Calculated properties

* Pb2S3 [Pnma], compare: mixture: PBE V_atom (PBE) 29.91 Å^3/atom, PBE formation energy -0.294 eV atom⁻¹
* KFeO₂ [P4₁2₁2]: r2SCAN+U average volume per atom 16.2 Å^3/atom; vs expt.: KFeO2 (Pbca): volume = 15.55 Å³/atom (diffraction)
* AlPaO4 [I41/amd], temperature: 1200: PET-MAD corrected by r2SCAN, by classical dynamics mean αL (300–1200 K) from MD with a DFT-corrected interatomic potential 5.5 10⁻⁶/K
* CuBS₃ [P2₁/c]: r2SCAN E_f -0.31 eV atom⁻¹
* KZn2Sb2 [I4/mmm]: r2SCAN+rVV10 theoretical density 5.08 g/cm3, cohesive energy of the solid 2.29 eV atom⁻¹, density of states at the Fermi energy 0.20 per eV per atom
* SrCa₂P₂ [P6₃/mmc]: HSEsol computed bandgap 2.01 eV
* V₂MoO₆ [P4₂/mnm], double counting: fixed, kelvin: 600: PBEsol+DMFT at 600 K with a fixed double counting DMFT magnetic-ion character of the band-edge states (lesser of the two edge values, 0 if there is no gap or a broad band defines it) 0.0 %
* LiCa₄Ge₃ [I4/mcm]: r2SCAN E_f -0.65 eV atom⁻¹
* VIr [Pmma]: PBE magnetization M 0.19 μB/atom
* PdSnF₆ [Fm-3m]: HSE06 computed smallest direct gap 3.72 eV, theoretical density 3.98 g/cm3
* KPd₂As [R-3m]: r2SCAN E_f -0.37 eV atom⁻¹
* MnSnF₆ [Fm-3m]: r2SCAN theoretical density 3.57 g/cm3, cohesive energy of the solid 4.28 eV atom⁻¹; vs expt.: MnSnF6 (LiSbF6 type, R-3): density = 3.99 g/cm³ (from X-ray cell)
* LiSrScF₆ [C2]: r2SCAN electronic dielectric permittivity εel (r2SCAN meta-GGA) 2.16
* DyMn₆Al₆ [Imm2]: r2SCAN (remark: 4f moments left out) magnetization M 0.00 μB/atom
* GdAlWO₆ [P-31c]: r2SCAN+U (remark: the magnetic order is undecided) magnetization M 0.78 μB/atom
* LaRh3CuSi [P-6m2]: r2SCAN average volume per atom 16.6 Å^3/atom
* MgAl₂GeO₆ [R3]: HSE06 computed smallest direct gap 6.48 eV
* Mn₂NiBe₃ [P6₃/mmc], transition: Néel: PBE force theorem, mean field mean-field T_N from force-theorem exchange parameters 1297 K
* Fe6Co3Sn7 [R-3m]: PBE largest local moment 2.07 Bohr magnetons, magnetization 0.00 T, unsigned degree of spin polarisation at EF 0.0 %, energy by which FM order is favored over the best competing order -20 meV per magnetic atom
* Ti₂NbCu [P4₂/mmc]: r2SCAN+rVV10 E_f -0.03 eV atom⁻¹
* MgCl₂ [R-3m], no spin: PBE E_f -1.91 eV atom⁻¹; vs expt.: MgCl2 (hexagonal, R-3m): formation enthalpy = -2.216 eV/atom (298 K)
* CaY3Co2N6 [Cm]: r2SCAN E_f -1.08 eV atom⁻¹
* Fe₂Hf₃Ta₂O₁₃ [Cm]: PBE average volume per atom 13.6 Å^3/atom
* BiCu₂I₅ [Cm]: r2SCAN+rVV10 magnetization M 0.00 μB/atom
* α-PbSnF4 [P4/nmm]: optB86b-vdW average volume per atom 16.2 Å^3/atom
* RbLu₂F₇ [Pmmn], gap: HSE06, wavelength: 589, thickness: 500: an independent-particle absorption spectrum (r2SCAN+rVV10, shifted to HSE06's gap) computed optical absorption edge minus bandgap 0.32 eV, spread of the absorption onset energy E_onset between polarisations 0.46 eV, optical absorption coefficient α at 589 nm 0.00 per μm, photovoltaic efficiency limit for an absorber thickness of 500 nm 0.0 %, refractive index at 589 nm 1.60, Δn(589 nm) 0.029
* Sr₄Fe₃HfO₁₂ [R-3]: r2SCAN+U theoretical density 6.12 g/cm3, energy above the convex hull of competing phases 27 meV/atom
* Ba₂RuO₃I [P4/nmm]: r2SCAN+rVV10 theoretical density 6.42 g/cm3, energy above the convex hull of competing phases 175 meV/atom, cohesive energy of the solid 5.09 eV atom⁻¹, density of states at the Fermi energy 0.25 per eV per atom
* Mn₂Cd₄Sb₂Te₃ [P3m1]: r2SCAN+rVV10 magnetization M 0.00 μB/atom
* BeNb₂O₄ [P2]: the learned potential PET-MAD, at its own relaxed structure and not DFT's equilibrium volume predicted by a machine-learned interatomic potential 10.12 Å^3/atom, formation energy after relaxation with a machine-learned potential only -2.501 eV atom⁻¹, energy above the hull after geometry optimization with a machine-learning force field alone 179 meV/atom
* ScIn [Pm-3m]: PBE E_f -0.42 eV atom⁻¹
* BePO₃F [C2/m]: HSE06 computed smallest direct gap 8.35 eV